Computed values

We ran HSE06 on YZrSbO6 (P312) and found that its a is 5.347 Å, its c lattice constant is 4.822 Å, its mass density is 5.534 g/cm3 and its mean nearest-neighbour distance is 2.037 Å.

We ran r2SCAN on In3Ga3P2As4 (P3m1) (+2.4% biaxial strain in the (11-20) plane) and found that its a is 4.163 Å, its c lattice constant is 20.81 Å, its mass density is 4.959 g/cm3, its mean nearest-neighbour distance is 2.509 Å, its distance from gallium to the closest atom in its first coordination shell is 2.406 Å and its maximum first-shell Ga–neighbour separation r_max is 2.546 Å.

When ordered In0.5Ga0.5P (P3m1) (-4.5% biaxial strain in the (0001) plane) is calculated with r2SCAN, the a is 3.820 Å, the c lattice constant is 20.28 Å, the mass density is 4.792 g/cm3, the mean nearest-neighbour distance is 2.381 Å, the distance from gallium to the closest atom in its first coordination shell is 2.341 Å and the maximum first-shell Ga–neighbour separation r_max is 2.361 Å.

We ran r2SCAN on intermetallic Rb3KMg2Pb2 (Pm) and found that its a is 7.243 Å, its length of lattice vector b is 6.693 Å, its c lattice constant is 7.350 Å, its mass density is 3.646 g/cm3, its mean nearest-neighbour distance is 3.368 Å and its cell angle beta (conventional cell) is 104.2 deg.

We ran HSE06+D3 on C4H5BrClN3 (P-1) and found that its a is 5.887 Å, its length of lattice vector b is 7.332 Å, its c lattice constant is 8.434 Å, its mass density is 2.038 g/cm3, its mean nearest-neighbour distance is 1.236 Å and its distance from bromine to the closest atom in its first coordination shell is 1.869 Å.

When the hafnium aluminum nitride Hf5Al2N3 (R-3m) is calculated with r2SCAN, the a is 3.175 Å, the c lattice constant is 50.86 Å, the mass density is 11.09 g/cm3, the mean nearest-neighbour distance is 2.380 Å, the distance from hafnium to the closest atom in its first coordination shell is 2.234 Å and the maximum first-shell Hf–neighbour separation r_max is 2.281 Å.

We ran PBEsol on Co3Cu (P-6m2) (+1.6% biaxial strain in the (0001) plane) and found that its a is 2.501 Å, its c lattice constant is 7.996 Å, its mass density is 9.218 g/cm3, its mean nearest-neighbour distance is 2.433 Å, its distance from copper to the closest atom in its first coordination shell is 2.501 Å and its maximum first-shell Cu–neighbour separation r_max is 2.522 Å.

When ordered GeSe0.25Te0.75 (Cm) (-2.4% biaxial strain in the (001) plane) is calculated with HSE06, the a is 7.417 Å, the length of lattice vector b is 4.021 Å, the c lattice constant is 14.19 Å, the mass density is 6.059 g/cm3, the mean nearest-neighbour distance is 2.722 Å and the distance from selenium to the closest atom in its first coordination shell is 2.619 Å.

We ran PBEsol on intermetallic Mn3Fe3Co2Ni2 (P4mm) (remark: doubtful) and found that its a is 2.435 Å, its c lattice constant is 17.53 Å, its mass density is 9.069 g/cm3 and its mean nearest-neighbour distance is 2.433 Å.

As measured, C2H8N6NiS2 (P21/c) has a = 9.381, c = 6.057 Å (293 K, X-ray diffraction, on the paper's own axes). When C2H8N6NiS2 (P2_1/c) (at 4 GPa) is calculated with r²SCAN+rVV10, the a is 9.076 Å, the length of lattice vector b is 6.505 Å, the c lattice constant is 5.560 Å, the mass density is 2.443 g/cm3, the mean nearest-neighbour distance is 1.204 Å and the distance from sulfur to the closest atom in its first coordination shell is 1.757 Å.

We ran HSE06 on MgCdSSe (R3m) (+0.75% uniaxial strain along [0001]) and found that its a is 4.172 Å, its c lattice constant is 41.24 Å, its mass density is 3.971 g/cm3, its mean nearest-neighbour distance is 2.533 Å, its distance from magnesium to the closest atom in its first coordination shell is 2.455 Å and its maximum first-shell Mg–neighbour separation r_max is 2.583 Å.

We ran r2SCAN on the calcium iron iridium germanide Ca2FeIr4Ge3 (P-4m2) and found that its a is 4.145 Å, its c lattice constant is 10.35 Å, its mass density is 10.48 g/cm3 and its mean nearest-neighbour distance is 2.610 Å.

In the lab, unstrained Sr2Si3 (phase not stated) shows a density of 3.197 g/cm³ (X-ray). We ran r2SCAN on the strontium silicide Sr2Si3 (Cmcm) (+1.2% biaxial strain in the (001) plane) and found that its a is 4.831 Å, its length of lattice vector b is 26.00 Å, its c lattice constant is 3.989 Å, its mass density is 3.441 g/cm3, its mean nearest-neighbour distance is 2.757 Å and its distance from silicon to the closest atom in its first coordination shell is 2.354 Å.

When the tantalum niobium tungsten selenide TaNb2WSe8 (P-6m2) is calculated with r²SCAN+rVV10, the a is 3.421 Å, the c lattice constant is 26.06 Å, the mass density is 7.432 g/cm3 and the mean nearest-neighbour distance is 2.583 Å.

When MgRhCuZn (Pmmm) is calculated with r2SCAN, the a is 3.530 Å, the length of lattice vector b is 3.934 Å, the c lattice constant is 3.948 Å, the mass density is 7.758 g/cm3 and the mean nearest-neighbour distance is 2.643 Å.

In the lab, VNiSi (Pnma) shows a = 5.956 Å (powder, Guinier X-ray diffraction, on the paper's own axes). We ran r2SCAN on the vanadium nickel silicide VNiSi (Pnma) (-1.2% uniaxial strain along [001]) and found that its a is 5.976 Å, its length of lattice vector b is 3.518 Å, its c lattice constant is 6.805 Å, its mass density is 6.394 g/cm3, its mean nearest-neighbour distance is 2.322 Å and its distance from silicon to the closest atom in its first coordination shell is 2.237 Å.